DFT results

According to DFT (LDA), Sn3Ge2S10 in P-3m1 has a V/N of 21 Å^3/atom. At the PET-OMat-S (machine-learned potential) level, MgCd2InPd6Si2 in R3m shows a V/N of 17 Å^3/atom. According to PET-OMat-S (machine-learned potential), Mg2HfZrN4 in P2/m has a V/N of 11 Å^3/atom. At the SevenNet-l3i5 (machine-learned potential) level, Ta3V2CN4 in P3m1 shows a V/N of 10 Å^3/atom. Measurements on CdTe (F-43m) find a volume of 34.01 Å³/atom (diffraction). According to DFT-PBEsol, zinc-blende CdTe has a V/N of 34 Å^3/atom. In the lab, CdIn2O4 (Fd-3m) shows a volume of 13.75 Å³/atom (diffraction). According to r2SCAN+D3(BJ), spinel CdIn2O4 has a V/N of 14 Å^3/atom. At the SCAN level, L12 TiAl3 in Pm-3m shows a V/N of 15 Å^3/atom. In the lab, WC (P-6m2) shows a volume of 10.32 Å³/atom (diffraction). According to vdW-DF3-opt2, hexagonal WC has a V/N of 10 Å^3/atom. According to vdW-DF, Mg2C3 in Pnnm (-1.2% biaxial strain in the (001) plane) has a V/N of 13 Å^3/atom. When Ge (Fd-3m) is measured, the volume is 22.64 Å³/atom (298 K, diffraction). At the DFT-PBEsol level, 4H-Ge shows a V/N of 23 Å^3/atom. According to DFT-HSE06, LaPdZnGa2 in I-4m2 has a V/N of 20 Å^3/atom. At the DFT-PBEsol level, GaAl2BN4 in I-42m (at 9 GPa) shows a V/N of 9 Å^3/atom. According to optB88-vdW, Ba2SrH3O3Br3 in R3 (+1% uniaxial strain along [11-20]) has a V/N of 22 Å^3/atom. At the vdW-DF3-opt2 level, BaCaMgTe3 in Cmcm (+3% biaxial strain in the (100) plane) shows a V/N of 35 Å^3/atom. According to DFT-PBEsol, Y4RuNi in I422 has a V/N of 23 Å^3/atom. According to MACE-MPA-0 (machine-learned potential), TaNi2Si2 in Fmmm has a V/N of 13 Å^3/atom. According to WC, Sc4PSe3 in Pm-3m has a V/N of 19 Å^3/atom. According to MACE-MPA-0 (machine-learned potential), Cd2Zn5O7 in R3m has a V/N of 14 Å^3/atom. Measurements on K2O (Fm-3m) find a volume of 22.22 Å³/atom (diffraction). According to N12, K2O in P42/mnm has a V/N of 26 Å^3/atom. According to r2SCAN+SOC, VPdAl2 in P4/mmm has a V/N of 14 Å^3/atom. At the BEEF-vdW level, YScCu2Ge2 in P3m1 shows a V/N of 18 Å^3/atom. At the DFT-r2SCAN level, HfMnFeP2 in F222 shows a V/N of 13 Å^3/atom. Experiment gives TiCu2Al (Fm-3m) a volume of 13.66 Å³/atom (diffraction). At the DFT-r2SCAN level, TiCu2Al in P2/m shows a V/N of 14 Å^3/atom. According to DFT-PBEsol, TaVN in P-3m1 has a V/N of 12 Å^3/atom. At the DFT (LDA) level, NbSi in Pnma shows a V/N of 15 Å^3/atom. At the PET-OMat-S (machine-learned potential) level, LaScGa2 in P4/mmm shows a V/N of 23 Å^3/atom. At the DFT-HSE06 level, HfAu3 in I4/mmm shows a V/N of 18 Å^3/atom. According to PET-OMAD-S (machine-learned potential), Ca2MgAsSb in Cmc21 (at 6 GPa) has a V/N of 24 Å^3/atom. At the HSE12 level, Pd3FeAg2 in P4/mmm (remark: doubtful: it relaxed to a cell whose proportions differ from the given one's by over 8%) shows a V/N of 16 Å^3/atom. According to DFT-r2SCAN, YAuP2 in I-4m2 has a V/N of 20 Å^3/atom. At the SevenNet-l3i5 (machine-learned potential) level, BiGaO2S in P4mm shows a V/N of 17 Å^3/atom. According to DFT-r2SCAN, NaAu in Fm-3m has a V/N of 26 Å^3/atom.